Simulation summary

N12 gives Ga₃IrLa (I4mm) a theoretical band-gap energy of 0.0 eV.

DFT-PBEsol gives AgO₃Ta (C2/m) a softest optical mode frequency at q = 0 (negative if unstable) of 38.83 1/cm, an average high-frequency dielectric constant of 5.163 and a n∞ (orientational average) of 2.272.

DD-PBE0+SOC gives PbNb2O6 (C2/m) a theoretical direct band gap of 4.348 eV.

BEEF-vdW gives Al₂In₂N₃P (Cm) an average volume per atom of 16 Å3/atom.

PET-OMAD-S (machine-learned potential) predicts that Ag₂Si (P4/nmm) has a softest optical mode frequency at q = 0 (negative if unstable) of 47.77 1/cm.

hybrid DFT (HSE06) gives Ge₂Se₅Sn₄Te (P3m1) (under biaxial strain of -0.5% in the (112̄0) plane) a theoretical band-gap energy of 0.5 eV.

r²SCAN+D4 gives Fr2KSbH2F4 (I4/mmm) a theoretical band-gap energy of 2.2 eV.

CHGNet 0.3.0+D3(BJ) (machine-learned potential) gives Bi₂O₄Sr (R3̄m) (uniaxial [112̄0] strain of +1.5%) an average volume per atom of 18 Å3/atom.

MS0 predicts that CsRb2Au3Bi2 (R-3m) has a hole eff. mass (directional harmonic avg.) of 0.391 mₑ.

DFT (r2SCAN) predicts that Ga₂In₂LuN₅ (Imm2) has a hole eff. mass (directional harmonic avg.) of 0.629 mₑ.

PET-OMat-S (machine-learned potential) gives HgSSe₃Zn₃ (Cm) (remark: without LO-TO splitting) an ω_max(Γ) of 277 1/cm.

r²SCAN-L gives F₃K₂Rb (Immm) (remark: doubtful: it includes the strain energy of another functional's geometry) a formation energy of -2.7 eV/atom.

optPBE-vdW predicts that Sr2CN2F2 (P-3m1) (-0.5% uniaxial strain along [1-100]) has a theoretical direct band gap of 3.621 eV.

DFT (r2SCAN) gives Hf₃N₂Zn₂Zr (Cm) an average distance between Hf and its 3 nearest neighbours of 2.228 Å and an average distance between Zr and its 3 nearest neighbours of 2.314 Å.

hybrid DFT (HSE06) predicts that InN₄Sc₃ (I4/mmm) (under an applied pressure of 1.5 GPa) has a theoretical direct band gap of 1.795 eV.

DFT (r2SCAN) predicts that CdSe₃TeZn₃ (Cm) has an average volume per atom of 26 Å3/atom.

SG4 gives AlCsTe₂ (I4/mcm) (remark: without LO-TO splitting) an ω_max(Γ) of 336 1/cm.

DFT (LDA) predicts that Y2SbSe (R-3m) has a ΘD (elastic) of 308.6 K.

DFT (r2SCAN) gives InTe (Fm-3m) (+2.4% biaxial strain in the (111) plane) an average volume per atom of 31 Å3/atom. As measured, unstrained InTe (Fm-3m) has a volume of 29.22 Å³/atom (diffraction).

PET-OMat-S (machine-learned potential) predicts that Ga₆HfY (P4/mmm) has an average volume per atom of 19 Å3/atom.

TM gives GaIrTiZn (F4̄3m) a theoretical direct band gap of 0.678 eV.

DFT (r2SCAN) predicts that Ag₂S₃SeSiSr (P1) (constrained to the BaAg₂SiS₃Se lattice) has a softest optical mode frequency at q = 0 (negative if unstable) of 39.20 1/cm.

r²SCAN+SOC gives CSi₂Sn₅ (P3m1) (under an applied pressure of 2 GPa) an average volume per atom of 25 Å3/atom.

RS-DDH gives CuS₂Sc (P4̄2₁m) a theoretical band-gap energy of 1.6 eV. Experimentally, CuS2Sc (P3m1) has a band gap of 1.8 eV (optical absorption).